DFT results

Ba3ZrTi2Se9 in P4mm | r2SCAN meta-GGA | volume 27.1 Å3/atom
HfZr2RuN2 in Amm2 | SevenNet-l3i5 (machine-learned potential) | volume 14.8 Å3/atom
W2Se3Te in Imm2 | PBE+D3(BJ) | volume 21.1 Å3/atom
Ge in Ia-3 | GFN1-xTB (tight binding) | volume 22.6 Å3/atom [measured: Ge (Fd-3m): volume = 22.64 Å³/atom (298 K, diffraction)]